Calculated properties

Formula & Symmetry & Case & experiment & Method & Remark & Result \\
\hline
Cu$_{4}$In & P$\bar{6}$m2 & - & - & DFT-PBE & - & theoretical VBM–CBM gap 0.00 eV \\
rhombohedral graphite (C) & R-3m & started as C2/m & - & LCBOP (force field) & doubtful: it includes the strain energy of another functional's geometry & total energy with respect to the diamond structure -23.82 meV atom⁻¹ \\
RbKAu$_{6}$S$_{4}$ & Cm & under uniaxial strain of -2.25% in the [001] direction & - & DFT-PBE & - & electron band mass 0.37 mₑ \\
TiHf$_{2}$NbO$_{8}$ & Pmmm & - & - & DFT-r2SCAN & - & theoretical VBM–CBM gap 0.00 eV \\
PbSn$_{4}$Se$_{5}$ & I4/mmm & +2.4% equibiaxial strain in (001) & - & DFT-r2SCAN & doubtful & E$_{strain}$ 12.55 meV atom⁻¹ \\
Sc$_{3}$PbC & Pm$\bar{3}$m & +1.5% equibiaxial strain in (001) & - & DFT-PBE & - & atomic volume 19.4 A^3/atom \\
cubic double perovskite Sr$_{2}$AlSbO$_{6}$ & - & under uniaxial strain of +0.75% in the [110] direction & - & LAK & - & theoretical minimum vertical band gap 3.196 eV \\
GeS & - & atomically thin sheet, uniaxial ε = +0.75% along the shortest lattice translation & - & HSE06@PBE & - & theoretical VBM–CBM gap 2.42 eV \\
BiSbO$_{4}$ & Cmmm & - & BiSbO4 (C2/c): volume 12.86 Å³/atom (293 K, diffraction) & DFT-PBE & - & atomic volume 14.8 A^3/atom \\
GeSc$_{2}$Te$_{4}$ & I$\bar{4}$m2 & - & - & DFT-PBEsol & - & formation enthalpy -0.82 eV/atom \\
In4Se3S & R3m & at 4 GPa & - & CHGNet 0.3.0+D3(BJ) (machine-learned potential) & doubtful: it relaxed to a cell whose proportions differ from the given one's by over 8% & atomic volume 24.8 A^3/atom \\
CoAgCu6 & P4/mmm & -3% biaxial strain in the (001) plane & - & DFT-PBEsol & - & net spin moment 0.15 μB per atom \\
AgNbS$_{3}$ & R3c & - & - & DFT-PBEsol & - & atomic volume 19.6 A^3/atom \\
8H-SiC & P6$_{3}$mc & initial space group P63mc, form 1 & SiC (cubic, beta, F-43m): formation enthalpy -65.3 kJ/mol, or -0.338 eV/atom (298.15 K) & PET-OMAD-S (machine-learned potential) & - & formation enthalpy -0.27 eV/atom \\
wurtzite GaAs & P6$_{3}$mc & pressurized to 1 GPa & - & bond-order (force field) & - & lowest optical phonon frequency at Γ (imaginary shown as negative) 93.29 cm^-1 \\
ScGaN$_{2}$ & P4/mmm & uniaxial [110] strain of +1.6%, laterally clamped & - & optB88-vdW & - & E$_{strain}$ 2.624 meV atom⁻¹; σ$_{uniaxial}$ (tensile > 0) 5.061 GPa \\
Hf2SSe3 & P3m1 & - & Hf2SSe3 (alloy, P-3m1): band gap 1.35 eV (300 K, optical absorption edge) & PBE+D3(BJ) & - & theoretical minimum vertical band gap 1.224 eV \\
AlInN$_{2}$ & R$\bar{3}$m & uniaxial [0001] strain of +2.25%, laterally clamped & - & DFT (LDA) & - & E$_{strain}$ 7.505 meV atom⁻¹; σ$_{uniaxial}$ (tensile > 0) 10.68 GPa \\
PbZnS$_{2}$ & P$\bar{4}$m2 & - & - & SCAN & doubtful: it includes the strain energy of another functional's geometry & formation enthalpy -0.55 eV/atom \\
CsCl-type RuSi & Pm$\bar{3}$m & - & - & PW91 & doubtful & DOS within ~0.2 eV of E$_{F}$ 0.142 states/eV per atom \\
MoP & P6$_{3}$/mmc & - & MoP (P-6m2): volume 14.35 Å³/atom (diffraction) & DFT-PBE & - & atomic volume 14.6 A^3/atom \\
In$_{3}$AlP$_{3}$As & Pmmm & - & - & DFT (LDA) & - & formation enthalpy -0.09 eV/atom \\
AuInSTe & R3m & - & - & PET-OMAD-S (machine-learned potential) & - & lowest optical phonon frequency at Γ (imaginary shown as negative) 17.01 cm^-1 \\
TiNb2N3 & P-3m1 & - & - & SevenNet-l3i5 (machine-learned potential) & - & lowest optical phonon frequency at Γ (imaginary shown as negative) 93.94 cm^-1 \\